DFT results

Task: estimate the PBE result for O9 Pb3 Ti1 Zr2 (space group Amm2, no. 38) (-1.5% biaxial strain in the (001) plane).
Answer: lattice constant a 4.031 Å, lattice constant b 5.732 Å, lattice constant c 18.18 Å, density 7.876 g/cm³, mean distance to the nearest neighbour 2.057 Å and shortest distance from Zr to its first shell of neighbours 1.988 Å

Task: estimate the r2SCAN result for InGaAl2O6 (space group R3) (+1% uniaxial strain along [0001]).
Answer: lattice constant a 5.010 Å, lattice constant c 13.55 Å, density 5.659 g/cm³, mean distance to the nearest neighbour 1.918 Å, shortest distance from O to its first shell of neighbours 1.886 Å and longest distance from O to its first shell of neighbours 2.263 Å

Task: estimate the PBE+U result for Li1 Mn3 Na1 O7 (space group Fmmm, no. 69).
Answer: lattice constant a 5.629 Å, lattice constant b 11.11 Å and lattice constant c 16.09 Å

Task: estimate the PBE+D3(BJ) result for Be3 C1 S1 (space group P3m1, no. 156) (-2.4% biaxial strain in the (0001) plane).
Answer: lattice constant a 3.048 Å, lattice constant c 5.961 Å, density 2.462 g/cm³, mean distance to the nearest neighbour 1.875 Å, shortest distance from Be to its first shell of neighbours 1.831 Å and longest distance from Be to its first shell of neighbours 2.337 Å

Q: What does PBE give for Ge3Si13 (space group Cm)?
A: The lattice constant a is 25.62 Å, the lattice constant b is 3.908 Å, the lattice constant c is 6.764 Å, the density is 2.870 g/cm³, the mean distance to the nearest neighbour is 2.380 Å and the β of the conventional cell is 95.02 °.

Task: estimate the PBE+U result for V2Pb2O6F (space group P1).
Answer: lattice constant a 7.294 Å, lattice constant b 7.427 Å and lattice constant c 7.429 Å

Q: What does PBE give for ordered Hf0.5Zr0.5Si0.5Ge0.5O4 (space group I-4m2, no. 119) (+3% uniaxial strain along [110])?
A: The lattice constant a is 6.748 Å, the lattice constant c is 6.136 Å, the density is 5.930 g/cm³, the mean distance to the nearest neighbour is 1.779 Å, the shortest distance from O to its first shell of neighbours is 1.651 Å and the longest distance from O to its first shell of neighbours is 1.756 Å.

Task: estimate the PBEsol result for C1 Ge2 Si2 Sn1 (space group Imm2, no. 44) (+2% biaxial strain in the (001) plane).
Answer: lattice constant a 3.686 Å, lattice constant b 3.914 Å, lattice constant c 16.17 Å, density 4.730 g/cm³, mean distance to the nearest neighbour 2.245 Å and shortest distance from C to its first shell of neighbours 2.052 Å

Task: estimate the PBE+D3(BJ) result for Mo1 S2 Se2 V1 (space group P-6m2, no. 187) (+0.75% biaxial strain in the (0001) plane).
Answer: lattice constant a 3.241 Å, lattice constant c 11.97 Å, density 5.625 g/cm³, mean distance to the nearest neighbour 2.444 Å, shortest distance from Mo to its first shell of neighbours 2.517 Å and longest distance from Mo to its first shell of neighbours 2.517 Å

Q: What does PBE give for FeCo9 (space group Amm2)?
A: The lattice constant a is 4.061 Å, the lattice constant b is 2.497 Å, the lattice constant c is 21.60 Å, the density is 8.888 g/cm³, the mean distance to the nearest neighbour is 2.482 Å and the shortest distance from Fe to its first shell of neighbours is 2.495 Å.

Task: estimate the PBEsol result for La2 Mo1 N2 O2 (space group P-6m2, no. 187) (at 6 GPa).
Answer: lattice constant a 3.440 Å, lattice constant c 9.772 Å, density 7.194 g/cm³, mean distance to the nearest neighbour 2.185 Å, shortest distance from N to its first shell of neighbours 1.986 Å and longest distance from N to its first shell of neighbours 2.837 Å

Task: estimate the PBE result for Sb2FeGaO6 (space group R3).
Answer: lattice constant a 5.652 Å, lattice constant c 14.51 Å, density 5.771 g/cm³, mean distance to the nearest neighbour 1.953 Å, shortest distance from O to its first shell of neighbours 1.924 Å and longest distance from O to its first shell of neighbours 2.266 Å

Task: estimate the PBE result for a two-dimensional structure of Mo1 Re1 S4.
Answer: lattice constant a 3.136 Å, lattice constant b 5.558 Å, mean distance to the nearest neighbour 2.396 Å and height between the outermost atoms 3.277 Å

Task: estimate the PBE result for titanium orthosilicate (TiSiO4) (space group Pnc2, no. 30).
Answer: lattice constant a 4.760 Å, lattice constant b 4.405 Å, lattice constant c 5.224 Å, density 4.243 g/cm³, mean distance to the nearest neighbour 1.792 Å and shortest distance from Si to its first shell of neighbours 1.738 Å

Q: What does PBE+D3(BJ) give for 2H-tungsten(IV) selenide (space group P63/mmc, no. 194)?
A: The lattice constant a is 3.277 Å, the lattice constant c is 12.77 Å, the density is 9.553 g/cm³, the mean distance to the nearest neighbour is 2.534 Å, the shortest distance from W to its first shell of neighbours is 2.534 Å and the longest distance from W to its first shell of neighbours is 2.534 Å.
Experimentally, it has a = 3.286 Å (2H) and a density of 9.2 g/cm³.

Q: What does PBEsol give for Ru1 Y3 (space group Pnma, no. 62) (-3% biaxial strain in the (001) plane)?
A: The lattice constant a is 7.012 Å, the lattice constant b is 8.798 Å, the lattice constant c is 6.438 Å, the density is 6.151 g/cm³, the mean distance to the nearest neighbour is 2.709 Å and the shortest distance from Y to its first shell of neighbours is 2.650 Å.
In experiments on Ru1 Y3 (Pnma), a = 7.325, b = 9.256, c = 6.337 Å (single crystal, single-crystal X-ray diffraction, on the paper's own axes).